Task: estimate the rVV10 result for intermetallic Nb$_4$Mo$_3$Ru$_2$ in #164.
Answer: density of states within about 0.2 eV of the Fermi level 0.670 states/eV per atom

Task: estimate the r2SCAN result for intermetallic La$_3$NiIr$_2$Zn$_3$ in #189.
Answer: volume 20.5 Å³ per atom

Task: estimate the r2SCAN+rVV10 result for a neutral Sr vacancy in SrMoF6 in Fm-3m (32-atom cell) (remark: doubtful: the average over energy may be far from the value at the Fermi level itself, and can even change the other way).
Answer: density of states within about 0.4 eV of the Fermi level 0.393 states/eV per atom

Task: estimate the r2SCAN result for a (11$\bar{2}$0)-oriented surface of Ti$_3$CrN$_4$ (titanium chromium nitride) in #166 (5.9 Å thick layer).
Answer: net moment 0.37 μB per atom

Q: What does LDA give for the (001) surface of Pd6NiIn5 in Immm (19.4 Å film)?
A: The work function is 4.54 eV.

Q: What does HSEsol give for a (101)-oriented surface of Rh$_3$Si (rhodium silicide) in #140 (6.5 Å thick layer) (remark: doubtful: it includes the strain energy of another functional's geometry)?
A: The surface energy is 2.35 J/m².

Q: What does r2SCAN give for a neutral Li interstitial in SnGe11 in Pmm2 (24-atom cell, Ge-rich) (remark: doubtful)?
A: The defect formation energy is 0.19 eV.

Q: What does HSE06 give for Ba2SrCaBi2 in P-4m2?
A: The volume is 41.5 Å³ per atom.

Q: What does HSE06 give for Hf$_3$N (hafnium nitride) in #182 (remark: doubtful: it includes the strain energy of another functional's geometry)?
A: The energy of formation is -1.07 eV per atom.

Q: What does HSE12s give for the (010) surface of HfZrW2C4 in C2/m (4.7 Å film)?
A: The density of states within about 0.2 eV of the Fermi level is 0.369 states/eV per atom.

Task: estimate the TM result for the neutral N vacancy (next to 6 Hf) in Hf$_6$TiC$_5$N$_2$ in #8 (42-atom cell, μ$_i$ = μ$_i$(pure element)) (remark: doubtful: it includes the strain energy of another functional's geometry).
Answer: defect formation energy 3.42 eV

Task: estimate the AM05 result for intermetallic Au$_5$Ag$_4$Zn$_4$ in #2 (remark: doubtful).
Answer: density of states within about 0.4 eV of the Fermi level 0.310 states/eV per atom

Q: What does LDA (VWN) give for Ir$_3$Si (iridium silicide) in #140?
A: The density of states within about 0.4 eV of the Fermi level is 0.610 states/eV per atom.

Task: estimate the r2SCAN result for Zn substituting for Mn in Ca2MnSbO6 in P21/m (1 in 4) (remark: not the ground state).
Answer: net spin moment of the cell 11 μB and largest spin moment on one atom 3.394 μB

Task: estimate the PBEsol result for Cu3Ge in Pm-3m.
Answer: energy of formation -0.01 eV per atom

Q: What does r2SCAN+rVV10 give for a neutral Mn-on-Al antisite in intermetallic MnAu$_5$Al in #123 (28-atom cell, μ$_i$ = μ$_i$(pure element))?
A: The defect formation energy is 0.68 eV.

Q: What does PBEsol give for the (11-20) surface of HgAsP in R3m (20.3 Å film) (remark: doubtful: the cells may differ in a second way, such as a distortion that only some of them made, so their differences needn't come from the stated change)?
A: The work function is 4.91 eV.

Task: estimate the HSE06 result for a (001) slab of intermetallic Co$_5$Ni$_2$ (~11 Å thick ({210} of the parent cubic lattice)) (remark: doubtful: the run may have ended in a false, metastable or unconverged electronic or spin state).
Answer: density of states within about 0.2 eV of the Fermi level 0.222 states/eV per atom, spin polarisation near the Fermi level -8.20 % and largest spin moment on one atom 2.345 μB

Q: What does HSE06 give for Sr2CaO3 in P-3m1?
A: The volume is 16.0 Å³ per atom.

Q: What does r2SCAN+D4 give for Cu$_3$AgAl$_4$O$_8$ (copper silver aluminum oxide) in #166?
A: The calculated band gap is 2.07 eV.

Task: estimate the AM05 result for the (010) surface of W6Mo in Fmmm (8.9 Å film) (remark: doubtful).
Answer: density of states within about 0.2 eV of the Fermi level 0.802 states/eV per atom

Q: What does LDA give for a (010)-oriented surface of CsS$_3$ (cesium sulfide) in #2 (9.1 Å thick layer)?
A: The ionization potential is 4.28 eV.

Task: estimate the PBEsol+DMFT result for a Mn substitutional on Si (site 3 of 3) in 6H-SiC (1 out of 24).
Answer: largest lasting moment of a d shell in the paramagnet 2.983 μB and largest instantaneous moment of a d shell 3.287 μB

Q: What does PBEsol give for Heusler GdAu$_2$In?
A: The lattice constant a is 6.926 Å, the density is 13.31 g/cm³, the mean distance to the nearest neighbour is 2.999 Å and the shortest distance between two atoms is 2.999 Å.
Experimentally, it has a = 6.94 Å.

Q: What does BEEF-vdW give for the (010) surface of Ti3C2O in C2/m (13.6 Å film)?
A: The work function is 3.40 eV.

Task: estimate the HSE06 result for a (100)-oriented surface of Pb$_3$Sn$_2$SeTe$_4$ in #139 (8.9 Å thick layer).
Answer: ionization potential 4.70 eV

Q: What does GAM give for Cu$_3$InP$_2$O$_8$ in #12 (remark: doubtful: it includes the strain energy of another functional's geometry)?
A: The energy of formation is -1.37 eV per atom.

Q: What does r2SCAN give for a Sn substitutional on Al in β-Mn-type Mo$_3$Al$_2$C (1 out of 16) (remark: doubtful: the cells may differ in a second way, such as a distortion that only some of them made, so their differences needn't come from the stated change)?
A: The mean distance from the doped site to its 12 nearest neighbours is 2.876 Å.

Q: What does PBEsol give for a neutral As-on-Sb antisite (site 3 of 5) in In7PAsSb5 in P1 (28-atom cell, from the pure elements)?
A: The defect formation energy is -0.18 eV.

Q: What does r2SCAN give for a La substitutional on Y (11-fold site) in intermetallic Y$_6$GaBi$_2$ in #157 (1 out of 18)?
A: The lattice constant a is 8.346 Å, the lattice constant c is 4.335 Å, the mean distance from the doped site to its 11 nearest neighbours is 3.530 Å and the change in volume per atom is 0.762 %.

Task: estimate the r2SCAN+D3(BJ) result for a Cu substitutional on Mn in Ag$_2$MnI$_4$ (silver manganese iodide) in #111 (1 out of 4).
Answer: lattice constant a 6.412 Å, lattice constant c 6.036 Å, mean distance from the doped site to its 4 nearest neighbours 2.687 Å and change in volume per atom -1.886 %

Task: estimate the HSE06+D3(BJ) result for a Fe substitutional on Ta in TaMoS$_4$ (tantalum molybdenum sulfide) in #160 (1 out of 4).
Answer: substitution energy 2.65 eV